DFT results

According to vdW-DF-cx, Mn7SiO12 [I4_1/acd] has a formation energy from the elements of -1.89 eV per atom. In the lab, it shows a formation enthalpy of -4261 kJ/mol (braunite, powder, 298.15 K, phase equilibrium with third-law analysis).